DFT results

Ba3SrO4 in Cmmm, #65 by rigid-ion Morse (force field) -> volume per atom 19.8 Å^3/atom
CdLaAu2Zn2 in P-3m1, #164, uniaxially strained by +0.75% along [11-20] by SevenNet-0 (machine-learned potential) -> volume per atom 21.2 Å^3/atom
antiperovskite Ca3SnO in Pm-3m, #221, at 0.5 GPa by DFT-LDA -> volume per atom 20.6 Å^3/atom; vs experiment: Ca3SnO (Pm-3m) at ambient pressure: volume 22.59 Å³/atom (diffraction)
Ag4Pb in R-3m by MACE-MPA-0 (machine-learned potential) -> volume per atom 20.9 Å^3/atom
orthorhombic inverse perovskite Ca3SiO in Pnma, #62, -0.5% biaxial strain parallel to (010) by N12 (remark: doubtful) -> volume per atom 19.5 Å^3/atom; vs experiment: unstrained Ca3SiO (Pnma): volume 20.98 Å³/atom (diffraction)
Li2ScRuO6 in Fm-3m, #225 by DFT-LDA -> volume per atom 11.5 Å^3/atom
Ti3PtAu2 in P4/mmm, #123 by r²SCAN -> volume per atom 16.8 Å^3/atom
CoFeAs in P4/nmm by PET-OMat-S (machine-learned potential) -> volume per atom 12.8 Å^3/atom
CuTePSe in R3m by mBEEF -> volume per atom 24.1 Å^3/atom
ilmenite-type zinc metagermanate by r²SCAN -> volume per atom 9.9 Å^3/atom
RuIn3 in P42/mnm, -0.8% uniaxial strain along [100] by HSE -> volume per atom 22.2 Å^3/atom
Mg2CdZn2S5 in I-4m2, #119 by WC -> volume per atom 21.7 Å^3/atom